Calculated properties

With PBE+D3(BJ), we obtain for silver copper iodide (AgCuI₂) (P2₁/m) a mean spacing of the layers of 6.063 Å.

Calculations on the point defect Ga_{Si} (next to 6 Co, 1 Ir and 6 Si) in cobalt iridium silicide (Co₃IrSi₄) (R3) (1 in 16) with DFT (PBE) (remark: doubtful) yield a net spin moment of the cell of 0.290 μB and a largest spin moment on one atom of 0.040 μB.

Calculations on a neutral N vacancy (site 2 of 2) in β-Ge3N4 (P63/m) (28-atom cell, N-rich) with MACE-MPA-0+D3(BJ) (machine-learned potential) yield a defect formation energy of 2.19 eV.

As measured, GaP (F-43m) has a shear modulus of 56.5 GPa, a Young's modulus of 142 GPa, a C11 of 141.2 GPa (single crystal, 300 K), a C12 of 62 GPa (zincblende, 300 K), a C44 of 70.47 GPa (single crystal, 300 K) and a Poisson's ratio of 0.244 (isotropic average of measured elastic constants). With DFT (PBEsol), we obtain for gallium phosphide (GaP) a shear modulus (Hill average) of 53.18 GPa, a Young's modulus (Hill average) of 131.9 GPa, an elastic constant C11 of 134.3 GPa, an elastic constant C12 of 59.98 GPa, an elastic constant C44 of 67.62 GPa and a Poisson's ratio (Hill average) of 0.240.

In the lab, BN (F-43m) shows a volume of 5.91 Å³/atom (diffraction). Calculations on BN (P6̄m2) with vdW-DF yield a volume of 9.5 Å³/atom.

When bulk PdSSe (alloy, Pbca) is measured, the band gap is 0.65 eV. Calculations on PdSSe(010) (Pca2₁) (11.7 Å film) with DFT (r2SCAN) yield a calculated smallest direct gap of 0.595 eV.

With DFT (PBE), we obtain for AlAsGaN (P3m1) a density of states within about 0.2 eV of the Fermi level of 0.149 states/eV per atom.

Experiment gives bulk Ta2O5 (phase not stated) a band gap of 3.85 eV (crystalline). Calculations on the (010) surface of Ta2O5 (Cmmm) (19.5 Å film) with DFT (PBEsol) yield a calculated band gap of 0.92 eV.

Calculations on α-B₂Mo(112̄0) (6.0 Å film) with vdW-DF-cx (remark: doubtful: it includes the strain energy of another functional's geometry) yield a surface energy of 2.67 J/m2.

Calculations on the (11-20) surface of Cd5S3SeTe (R3m) (6.4 Å film) with DFT (PBEsol) yield an electron affinity of 4.09 eV.

When Mg3P2 (Ia-3) is measured, the formation enthalpy is -464.42 kJ/mol (298 K). Calculations on anti-bixbyite Mg₃P₂ with DFT (PBE) (remark: doubtful: it includes the strain energy of another functional's geometry) yield an energy of formation of -0.61 eV/atom.

With DFT (r2SCAN), we obtain for sodium molybdenum oxide (NaMoO₂) (R3̄m) a density of states within about 0.2 eV of the Fermi level of 0.263 states/eV per atom and a mean Fermi velocity of 6.434 10⁵ m/s.

Calculations on a slab cut parallel to the (101̄0) plane of Ti (about 14 Å thick, with Nb for the outermost Ti) with DFT (PBE) yield a net moment of 0.05 μB/atom.

With DFT (r2SCAN), we obtain for a (001) slab of titanium vanadium nitride (Ti₄VN₅) (Immm) (22.2 Å film) a surface energy of 2.96 J/m2.

Calculations on lanthanum yttrium lutetium oxide (La₂YLuO₆) (P3m1) with HSE06@PBE (remark: doubtful) yield a calculated band gap of 5.57 eV.

With DFT (PBE), we obtain for Al₂AsGa₃P₄(100) (Imm2) (5.9 Å film) a calculated band gap of 0.53 eV.